compound; symmetry; theory; remark; result; experimental value
InAl₂CrSe₆; C2/c, no. 15; hybrid DFT (HSE06); -; calculated band gap 1.6 eV; -
HfAsSe; Immm, no. 71; DFT (r2SCAN); -; "field gradient Vzz (Hf) -8.30 ×10²¹ V/m²; field gradient's asymmetry (Hf) 0.53; quadrupole coupling size (Hf) 677 MHz; highest NQR line (Hf) 141 MHz; field gradient Vzz (As) 21.6 ×10²¹ V/m²; field gradient's asymmetry (As) 0.40"; -
Hf2Cr3Al; R-3m; DFT (r2SCAN); -; "quadrupole coupling size (Cr) 6.94 MHz; highest NQR line (Cr) 3.66 MHz; field gradient Vzz (Al) -1.23 ×10²¹ V/m²; field gradient's asymmetry (Al) 0.42; quadrupole coupling size (Al) 4.38 MHz; highest NQR line (Al) 1.27 MHz"; -
Bi₃Te₄; C2/m, no. 12; r²SCAN+rVV10; -; "permittivity at 633 nm (ε1) 18; permittivity at 633 nm (ε2) 32"; -
MnRh₄Al₃; I4/mmm, no. 139; DFT (r2SCAN); -; "mean Bader charge (Mn) 0.85 e; mean Bader charge (Rh) -1.73 e; mean Bader charge (Al) 2.03 e"; -
Zr₃Ir₂Zn; P4/mmm, no. 123; DFT (r2SCAN); -; energy of formation -0.7 eV/atom; -
TmSc₂Cu; Pnma, no. 62; DFT (r2SCAN); 4f levels left out; calculated band gap 0.0 eV; -
LiTiO₂; P1̄, no. 2; r²SCAN+U; -; "mean Bader basin volume (Li) 3.1 Å³; mean Bader basin volume (Ti) 7.9 Å³; mean Bader basin volume (O) 13.5 Å³"; -
Ba₄Bi₂O₉; P1̄, no. 2; r²SCAN shifted to the HSE06 gap; -; "refractive index at long wavelengths 2.10; electronic permittivity 4.42; refractive index at 589 nm 2.23; birefringence at long wavelengths 0.036; birefringence at 589 nm 0.048; onset of direct absorption at 1 per μm 2.65 eV"; -
La2Ag5Zn12; R-3m; DFT (r2SCAN); -; "nearest neighbours (Zn–Zn) 2.60 Å; nearest neighbours (Ag–Zn) 2.64 Å; nearest neighbours (Ag–Ag) 2.75 Å; nearest neighbours (La–Ag) 3.23 Å"; -
LiLu(CN2)2; Pbcn; DFT (r2SCAN); -; distance to the next valence band 0.00 eV; -
TaZn; P4/mmm; DFT (r2SCAN); -; bulk modulus 158 GPa; -
Ni2Ir; Pnma; DFT (r2SCAN); -; energy of formation 0.0 eV/atom; -
Mg₂Ga₃; P4/mbm, no. 127; DFT (r2SCAN); -; "mean Bader basin volume (Mg) 7.2 Å³; mean Bader basin volume (Ga) 26.8 Å³"; -
Fe(H2PO4)2·2H2O; P21/c; hybrid DFT (HSE06); -; calculated band gap 4.3 eV; -
Er₅Tl₃; P6₃/mcm, no. 193; DFT (r2SCAN); -; "field gradient Vzz (Tl) 39.9 ×10²¹ V/m²; field gradient's asymmetry (Tl) 0.14"; -
NbVRhPt; Pmmm; DFT (r2SCAN); -; "mean Bader charge (Nb) 1.19 e; mean Bader charge (V) 1.03 e; mean Bader charge (Rh) -0.83 e; mean Bader charge (Pt) -1.39 e"; -
FrAlTe₂; C2/c, no. 15; r²SCAN+rVV10; -; "hole mass (along a) 0.86 m_e; hole mass (normal to the ab plane) 0.90 m_e; hole mass (along b) 7.1 m_e"; -
Ni₆SnSi; P4/mmm, no. 123; DFT (r2SCAN); -; states at the Fermi level 0.48 per eV per atom; -
K₆HgS₄; P6₃mc, no. 186; r²SCAN+rVV10; -; volume 30 Å³/atom; volume = 29.95 Å³/atom (diffraction)
Ba₃Sn₂MoO₉; C2/m, no. 12; hybrid DFT (HSE06); -; calculated least direct gap 1.76 eV; -
CuMg₂O₃; Immm, no. 71; r²SCAN+U; -; "field gradient Vzz (Cu) 27.0 ×10²¹ V/m²; field gradient's asymmetry (Cu) 0.07; quadrupole coupling size (Cu) 144 MHz; highest NQR line (Cu) 71.9 MHz; field gradient Vzz (Mg) -1.47 ×10²¹ V/m²; field gradient's asymmetry (Mg) 0.15"; -
Ac2GeBr2; R-3m; r²SCAN+rVV10; -; "energy above hull 6 meV/atom; cohesive energy 4.65 eV/atom; density 6.21 g/cm³; formation energy with spin-orbit coupling -1.699 eV/atom"; -
LaYCo₄B₄; P4/mmm, no. 123; DFT (r2SCAN); -; "nearest neighbours (Co–B) 1.97 Å; nearest neighbours (Y–B) 2.91 Å; nearest neighbours (La–B) 3.06 Å"; -
CoMn₅S₈; F4̄3m, no. 216; DFT (r2SCAN); -; bulk modulus 72 GPa; -
MgHg₄S₅; I4̄m2, no. 119; r²SCAN+rVV10 shifted to the HSE06 gap; -; "refractive index at 589 nm (across c) 2.62; refractive index at 589 nm (along c) 2.74"; -
BaIrSn₂Ge; I4mm, no. 107; DFT (r2SCAN); -; "shear modulus 37.2 GPa; Young's modulus 95.3 GPa; Poisson ratio 0.28; density 8.53 g/cm³; hydrostatic bulk modulus 72.5 GPa; universal anisotropy index 0.03"; -
KYC8O8; P4/mcc; DFT (r2SCAN); -; "bulk over shear modulus 1.51; longitudinal sound speed 5.94 km/s; transverse sound speed 3.52 km/s; mean sound speed 3.90 km/s; Debye temperature 503 K; minimum lattice thermal conductivity 1.4 W/(m K)"; -
CaMg₄Pd₅; P4/mmm, no. 123; DFT (r2SCAN); -; "states at the Fermi level per eV per atom of its element (Ca 3d) 0.37; states at the Fermi level per eV per atom of its element (Pd 4d) 0.17"; -
Ca₂Pd₄CuAs₃; P4̄m2, no. 115; DFT (r2SCAN); -; "interband ε2 (0.5 eV) 53; interband ε2 (0.75 eV) 30; interband ε2 (1 eV) 24; interband ε2 (1.25 eV) 20; interband ε2 (1.5 eV) 16; interband ε2 (2 eV) 13"; -
C₆H₄Ag₂N₄; P2₁/c, no. 14; r²SCAN+rVV10; -; volume 11 Å³/atom; volume = 11.56 Å³/atom (298 K, diffraction)
Y₃MnAl₃Si₂; P6̄2m, no. 189; DFT (r2SCAN); -; "nearest neighbours (Mn–Al) 2.68 Å; nearest neighbours (Al–Si) 2.70 Å; nearest neighbours (Y–Mn) 2.87 Å"; -